Compound	Space group	System	Functional	Remark	Result	expt.
NV3	P6_322	on the lattice of Fe3N	r2SCAN+rVV10	-	mean density of states in a window of roughly ±0.2 eV centred on EF 1.097 states/eV per atom	-
CsVAs2	Fd-3m	-	HSE	-	enthalpy of formation -0.3 eV atom⁻¹	-
PtNi3	R-3m	-	PBEsol+DMFT	-	largest screened d-shell local moment in the paramagnetic phase 0.433 μB; largest instantaneous d-shell magnetic moment 1.057 μB; quasiparticle mass renormalization 2.524	-
α-carbon monoxide	-	at 1.5 GPa	HSE06+D3	without LO-TO splitting	highest optical phonon frequency at Γ 2241 cm⁻¹	CO (P213) at ambient pressure: highest zone-centre phonon = 2139 cm⁻¹ (Raman scattering)
GaB2Sb3	Imm2	-	MACE-MPA-0 (machine-learned potential)	-	enthalpy of formation 0.3 eV atom⁻¹	-
TeSe3O12	P2	+4.5% shear strain between [001] and [010]	GGA-PBEsol	-	lowest zone-center optical phonon frequency (negative if imaginary) 63.52 cm⁻¹	-
Cu2IrZn	P4/mmm	-	r2SCAN+SOC	-	cell volume per atom 13 Å3/atom	-
CGe4	R3m	-	r²SCAN	-	enthalpy of formation 0.5 eV atom⁻¹	-
TaMo2Cu6Al3	Cmmm	-	EAM (force field)	doubtful: it relaxed to a cell whose proportions differ from the given one's by over 8%	ΘD (elastic) 291.2 K	-
CuO8PtRu2	Immm	-1% biaxial strain in the (100) plane	GGA-PBEsol	-	cell volume per atom 10 Å3/atom	-
HfIr	P4/mmm	on the lattice of NbIr	GGA-PBEsol	without LO-TO splitting	highest optical phonon frequency at Γ 167 cm⁻¹	-
Hg4S5Se3Zn4	P1	-	Stillinger-Weber (force field)	-	polycrystalline shear modulus in the Voigt-Reuss-Hill approximation 26.69 GPa; aggregate Young's modulus Y (VRH) 71.08 GPa; largest normal-mode wavenumber at the simulation cell's Brillouin-zone center 435.9 cm⁻¹; alloy formation enthalpy from the Pna21 parent compounds HgZnS2 and HgZnSe2 3.196 meV atom⁻¹; Hill-averaged Poisson ratio 0.332; longitudinal sound velocity vl (polycrystalline) 4.056 km s⁻¹	-